Calculated properties

crystal & space group & system & functional & remark & result & observed \\
\hline
BaMoF7 & P21/c & - & r2SCAN+U & - & formation energy from the elements -3.15 eV per atom & - \\
Ag3AsSe3 & R3c & - & r2SCAN meta-GGA & - & first-step O2 uptake by mass 3.8 % & - \\
Li8Bi2Te & I4/mmm & - & r2SCAN meta-GGA & - & B_0 28 GPa & - \\
RbMo3Se3 & P63/m & - & r2SCAN meta-GGA & - & formation energy from the elements -0.85 eV per atom & - \\
AgNi3O2F6 & P-3m1 & - & r2SCAN+U & - & largest atomic magnetic moment 1.26 μ_B; magnetization 0.23 T; abs(P(E_F)) 100 %; magnetic energy difference ΔE = E_other − E_FM (lowest-energy other order) 13 meV per magnetic atom & - \\
chalcopyrite BeGeP2 & - & - & AFQMC on cohesion (with the RPA's size correction) & - & E_coh (AFQMC) 4.004 eV per atom; relative correlation contribution to the cohesive energy 43 % & - \\
Mn4Co3 & I4/mmm & - & r2SCAN meta-GGA & - & ρ_calc 7.90 g cm⁻³; decomposition energy (negative if stable) 51 meV/atom; cohesive energy E_c 4.02 eV per atom; density of states at the Fermi energy 0.50 per eV per atom & - \\
Ca2CdAs2 & Cm & - & G0W0 with spin-orbit coupling & - & calculated band gap 1.60 eV & band gap 1.0 eV (UV/vis absorption) \\
Sc2CdN & P63/mmc & - & r2SCAN meta-GGA & - & ρ_calc 5.28 g cm⁻³; cohesive energy E_c 4.64 eV per atom; density of states at the Fermi energy 0.858 per eV per atom & - \\
Nb3B2 & P4/mbm & (310) surface & r2SCAN meta-GGA & - & WF 4.10 eV & Nb3B2 (P4/mbm): work function 3.3 eV (thermionic emission) \\
BaGdZn2Ge2 & P-3m1 & - & r2SCAN meta-GGA & - & magnetization M 1.30 μB per atom & - \\
Ti6Al2N & I4/mmm & - & PBEsol+DMFT at 600 K with a fixed double counting, paramagnetic & - & DMFT-calculated electronic gap of the paramagnet 0.0 eV; ratio of the DMFT effective mass to the band mass 1.26; coefficient of the T-linear electronic heat capacity per formula unit in DMFT 32.9 mJ/(mol K²); highest DMFT-calculated instantaneous local moment along the quantization axis 1.64 μ_B; largest PM-state long-lived site magnetic moment along one axis calculated with DMFT 0.23 μ_B & - \\
CoNiGa2 & Fm-3m & - & r2SCAN meta-GGA & - & magnetization M 0.34 μB per atom & - \\
Ti4NiBi2 & I4/mcm & - & r2SCAN meta-GGA & - & cell volume per atom 19.4 Å³ per atom & - \\
Zr2Fe3Ga & P63/mmc & - & r2SCAN meta-GGA & - & shear modulus of elasticity 76 GPa; modulus of elasticity 192 GPa & - \\
Ba2Ni5Ge4 & C2/m & - & HSE06 hybrid DFT & - & calculated band gap 0.00 eV & - \\
GaAlSb2 & R3m & - & r2SCAN meta-GGA & - & ρ_calc 4.84 g cm⁻³; decomposition energy (negative if stable) 2 meV/atom; cohesive energy E_c 3.13 eV per atom & - \\
Hf2Ti3Ga4 & P21/c & - & r2SCAN meta-GGA & - & ρ_calc 8.34 g cm⁻³; decomposition energy (negative if stable) -9 meV/atom; cohesive energy E_c 4.81 eV per atom; density of states at the Fermi energy 0.55 per eV per atom & - \\
Cs2RuO4 & Pnma & (001) surface & r2SCAN meta-GGA & - & ionization potential 3.30 eV & - \\
Al4C2SeS(112) surface & I-4 & - & r2SCAN meta-GGA & may be polar & γ_surf 2.01 J m⁻² & - \\
Ni2Te3O8 & C2/c & - & HSE06 hybrid DFT & - & B (HSE06) 53 GPa; G_HSE06 35 GPa; HSE06 Young's modulus 87 GPa & - \\
ZnSeO4 & I-4 & - & r2SCAN meta-GGA & - & ρ_calc 3.45 g cm⁻³; cohesive energy E_c 3.57 eV per atom & - \\
CaH2 & Fm-3m & - & r2SCAN meta-GGA & - & magnetization M 0.00 μB per atom & - \\
LiCr2(PO4)3 & Cc & - & HSE06 hybrid DFT & - & cell volume per atom 11.5 Å³ per atom & - \\
MgBe2P2 & P-3m1 & - & diffusion Monte Carlo on cohesion (with LDA's fixed nodes, against r2SCAN) & - & ΔE_coh (DMC − DFT) -0.25 eV per atom & - \\
CaV2O5 & Pmmn & - & r2SCAN meta-GGA & - & largest atomic magnetic moment 0.70 μ_B; magnetization 0.00 T; magnetic energy difference ΔE = E_other − E_FM (lowest-energy other order) -19 meV per magnetic atom & - \\
Be2SnGeP4 & I-4 & - & HSE06 hybrid DFT & - & calculated direct band gap 1.85 eV; bandgap calculated with spin–orbit coupling (SOC) 1.59 eV & - \\
Y2NiZn16 & R3m & - & r2SCAN meta-GGA & - & magnetization M 0.00 μB per atom & - \\
GeMoO4 & I41md & - & r2SCAN+U & - & B_0 247 GPa & - \\
Y4In2O9 & P21/c & - & r2SCAN meta-GGA & - & B_0 87 GPa & - \\
Ti3Nb3Sn2 & R32 & (10-11) surface & r2SCAN meta-GGA & - & γ_surf 1.74 J m⁻² & - \\
CaFe3Ti4O12 & Im-3 & - & r2SCAN+U & the magnetic order is undecided & magnetization M 0.60 μB per atom & - \\